formula; symmetry; case; lab value; theory; result
CsBrF6; R-3; -; a = 7.799, c = 7.963 Å (diffraction); GGA-PBEsol; "unit-cell edge length a 7.961 Å; unit-cell edge length c 7.991 Å; mass density 3.712 g/cm^3; mean nearest-neighbour (NN) spacing 2.038 Å; d_min(Cs–first shell) 3.136 Å; distance from cesium to the furthest atom in its first coordination sphere 3.266 Å"
SiCO₄; Cmmm; pressure: 2 GPa; -; PBE+D3(BJ); "unit-cell edge length a 5.999 Å; cell parameter along the b axis 6.257 Å; unit-cell edge length c 2.413 Å; mass density 3.817 g/cm^3; mean nearest-neighbour (NN) spacing 1.624 Å; d_min(O–first shell) 1.578 Å"
Mo3IrCuAl3; P3m1; -2% biaxial strain in the (0001) plane; -; GGA-PBEsol; "unit-cell edge length a 4.160 Å; unit-cell edge length c 8.025 Å; mass density 8.625 g/cm^3; mean nearest-neighbour (NN) spacing 2.537 Å; d_min(Al–first shell) 2.512 Å; distance from aluminum to the furthest atom in its first coordination sphere 3.107 Å"
ordered Hf₀.₂Ti₀.₈Se₂; P3̄m1; biaxial ε∥ = +1.2%, (0001) plane; -; PBE+D3(BJ); "unit-cell edge length a 3.576 Å; unit-cell edge length c 29.25 Å; mass density 5.945 g/cm^3; mean nearest-neighbour (NN) spacing 2.577 Å; d_min(Ti–first shell) 2.560 Å; distance from titanium to the furthest atom in its first coordination sphere 2.562 Å"
LiBVO₄; Pnma; -; -; PBE+U; "unit-cell edge length a 9.121 Å; cell parameter along the b axis 3.111 Å; unit-cell edge length c 9.399 Å"
PdNiAu₂Sn₄; P3̄m1; -; -; GGA-PBEsol; "unit-cell edge length a 4.132 Å; unit-cell edge length c 10.85 Å; mass density 10.71 g/cm^3; mean nearest-neighbour (NN) spacing 2.662 Å"
Pb2ZrNbO6; P4/mmm; at 5 GPa; -; GGA-PBEsol; "unit-cell edge length a 4.054 Å; unit-cell edge length c 8.118 Å; mass density 8.643 g/cm^3; mean nearest-neighbour (NN) spacing 2.180 Å; d_min(Nb–first shell) 1.982 Å; distance from niobium to the furthest atom in its first coordination sphere 2.027 Å"
SiGeN₂F₂; Cmmm; pressure: 6 GPa; -; PBE+D3(BJ); "unit-cell edge length a 5.793 Å; cell parameter along the b axis 7.076 Å; unit-cell edge length c 2.834 Å; mass density 4.767 g/cm^3; mean nearest-neighbour (NN) spacing 1.865 Å; distance from nitrogen to the furthest atom in its first coordination sphere 1.809 Å"
VNb₅N₆; P6̄m2; biaxial ε∥ = +2%, (112̄0) plane; -; GGA-PBE; "unit-cell edge length a 2.993 Å; unit-cell edge length c 16.80 Å; mass density 7.765 g/cm^3; mean nearest-neighbour (NN) spacing 2.196 Å; d_min(V–first shell) 2.133 Å; distance from vanadium to the furthest atom in its first coordination sphere 2.181 Å"
Hg₆ZnSeTe₆; R3m; -; -; GGA-PBEsol; "unit-cell edge length a 4.527 Å; unit-cell edge length c 77.72 Å; mass density 7.633 g/cm^3; mean nearest-neighbour (NN) spacing 2.758 Å; d_min(Zn–first shell) 2.631 Å; distance from zinc to the furthest atom in its first coordination sphere 2.667 Å"
thortveitite-type Mg2As2O7; C2/m; +2% uniaxial strain along [100]; "Mg2As2O7 (C2/m): a = 6.567, b = 8.524, c = 4.739 Å (X-ray diffraction, on the paper's own axes); unstrained Mg2As2O7 (thortveitite type, C2/m): density = 4.004 g/cm³ (X-ray density)"; GGA-PBE; "unit-cell edge length a 6.747 Å; cell parameter along the b axis 8.630 Å; unit-cell edge length c 4.832 Å; mass density 3.777 g/cm^3; mean nearest-neighbour (NN) spacing 1.776 Å; d_min(As–first shell) 1.703 Å"
Tl₂Pb₂CuO₆; I4/mmm; pressure: 7.5 GPa; -; GGA-PBE; "unit-cell edge length a 3.747 Å; unit-cell edge length c 22.55 Å; mass density 10.30 g/cm^3; mean nearest-neighbour (NN) spacing 2.092 Å; d_min(O–first shell) 1.874 Å; distance from oxygen to the furthest atom in its first coordination sphere 2.076 Å"
Co₂Ni; Cm; -; -; r²SCAN; "unit-cell edge length a 9.105 Å; cell parameter along the b axis 2.457 Å; unit-cell edge length c 5.884 Å; mass density 9.219 g/cm^3; mean nearest-neighbour (NN) spacing 2.454 Å; β (conventional cell) 104.9 deg"
YInN₂; P2₁/m; biaxial ε∥ = +3%, (010) plane; -; r²SCAN; "unit-cell edge length a 6.909 Å; cell parameter along the b axis 4.728 Å; unit-cell edge length c 7.782 Å; mass density 6.747 g/cm^3; mean nearest-neighbour (NN) spacing 2.365 Å; d_min(N–first shell) 2.360 Å"
SnSi₃C₂Ge₂; Cmm2; pressure: 5 GPa; -; r²SCAN; "unit-cell edge length a 6.241 Å; cell parameter along the b axis 7.646 Å; unit-cell edge length c 5.232 Å; mass density 4.952 g/cm^3; mean nearest-neighbour (NN) spacing 2.056 Å"
γ-CuTi-type TiAg; -; -; a = 4.11 Å (tP4); r²SCAN; "unit-cell edge length a 2.901 Å; unit-cell edge length c 8.146 Å; mass density 7.543 g/cm^3; mean nearest-neighbour (NN) spacing 2.846 Å; d_min(Ag–first shell) 2.901 Å; distance from silver to the furthest atom in its first coordination sphere 2.928 Å"